Simulation summary

NiPd3Zn4As4 (nickel palladium zinc arsenide) [P-43m]; r2SCAN; volume: 16.8 Å³/atom
NbPdGe (niobium palladium germanide) [I4/mmm]; MACE-MPA-0 (machine-learned potential); volume: 16.2 Å³/atom
intermetallic TaIr2Cu [I4/mmm]; OFR2; volume: 14.3 Å³/atom
Ga2InBAs3P [Cm]; HSEsol+SOC; volume: 20.5 Å³/atom
TiHfGe2O8 [I-4]; PET-OMat-S (machine-learned potential); volume: 10.2 Å³/atom
mohite (SnCu2S3), at p = 9 GPa; HISS; volume: 18.2 Å³/atom; vs lab value: SnCu2S3 (Cc) at ambient pressure: volume = 20.06 Å³/atom (293 K, diffraction)
Y4N3 (yttrium nitride) [Pm-3m]; optB88-vdW; volume: 16.7 Å³/atom
beta-cristobalite SiO2 [I-42d]; PET-OMat-S (machine-learned potential); volume: 15.6 Å³/atom; vs lab value: SiO2 (P3121): volume = 12.58 Å³/atom (diffraction)